Simulation summary

## Ti$_{6}$Co$_{5}$Ga (space group Immm)
r²SCAN results
J$_{s}$: 0.38 T
spin polarization P at the Fermi energy: 73 %

## Fe$_{5}$Si$_{3}$O$_{12}$ (space group Cc)
r2SCAN+U results
J$_{s}$: 0.29 T

## CrMn$_{3}$Pt$_{12}$ (space group P4/mmm)
r²SCAN results
J$_{s}$: 0.82 T
spin polarization P at the Fermi energy: 28 %

## La$_{3}$Ag$_{4}$Zn$_{4}$ (space group Immm)
r²SCAN results
J$_{s}$: 0.022 T
spin polarization P at the Fermi energy: -3 %

## Sr$_{2}$Ca$_{6}$Pt (space group Fm-3m)
r²SCAN results
J$_{s}$: 0.034 T
spin polarization P at the Fermi energy: 3 %

## plutonium monosilicide (space group Pnma)
r²SCAN results
J$_{s}$: 1.54 T
spin polarization P at the Fermi energy: 47 %
experiment: saturation moment per atom = 0.165 μB (saturation magnetisation)

## GdScZn$_{4}$ (space group P6/mmm)
r²SCAN results
J$_{s}$: 0.81 T
spin polarization P at the Fermi energy: 9 %

## CaNiIO$_{6}$ (space group P312)
r²SCAN results
J$_{s}$: 0.10 T

## YNi$_{7}$O$_{12}$ (space group Im-3)
r2SCAN+U results
J$_{s}$: 0.44 T
spin polarization P at the Fermi energy: 100 %

## Zr2Co21B6 (space group Fm-3m)
r²SCAN results
J$_{s}$: 1.09 T
spin polarization P at the Fermi energy: -63 %

## FrZn$_{2}$F$_{6}$ (space group P-31m)
r²SCAN results
J$_{s}$: 0.071 T
spin polarization P at the Fermi energy: -100 %

## Ac$_{2}$MgRhO$_{6}$ (space group P2$_{1}$/c)
r²SCAN results
J$_{s}$: 0.091 T
spin polarization P at the Fermi energy: -100 %

## Fe$_{3}$Pd$_{3}$Pt$_{2}$ (space group Pmmm)
r²SCAN results
J$_{s}$: 1.20 T
spin polarization P at the Fermi energy: -45 %

## ordered CeGaI$_{0.5}$Br$_{0.5}$ (space group P3m1)
r2SCAN+rVV10 results
J$_{s}$: 0.066 T
spin polarization P at the Fermi energy: -6 %

## Ni$_{2}$RhPt$_{8}$ (space group P-1)
r²SCAN results
J$_{s}$: 0.40 T
spin polarization P at the Fermi energy: -17 %

## BaRhIrCu (space group R3m)
r²SCAN results
J$_{s}$: 0.12 T
spin polarization P at the Fermi energy: -51 %